orthorhombic LuMgF5 (No. 19); r2SCAN; calculated bandgap: 7.8 eV
hexagonal NaCdP (No. 194); r2SCAN+rVV10; m*_DOS,e: 0.10 m_e; lightest principal electron mass: 0.07 m_e; m*_e along the heaviest axis: 0.25 m_e; energy separation to the next conduction band at the CBM: 0.32 eV; DOS effective mass m_d* for holes: 0.93 m_e; smallest principal effective mass of holes: 0.28 m_e
Y3GaS6 (Cmc21); HSE06; calculated min. direct gap: 3.11 eV; vs measured: band gap = 2.88 eV (powder, optical absorption edge)
NaNbBr3Cl5 (P1); r2SCAN+rVV10; formation energy from the elements: -1.3 eV per atom